First-principles data

Compound & Symmetry & Method & Result & experimental value \\
\hline
alpha-KHF$_{2}$ & I4/mcm, No. 140 & HSE & computed bandgap energy 9.53 eV & - \\
ZrFeCl$_{6}$ & P$\bar{3}$1c, No. 163 & r²SCAN+U & mean atomic volume 26.8 Å^3/atom & volume = 25.20 Å³/atom (diffraction) \\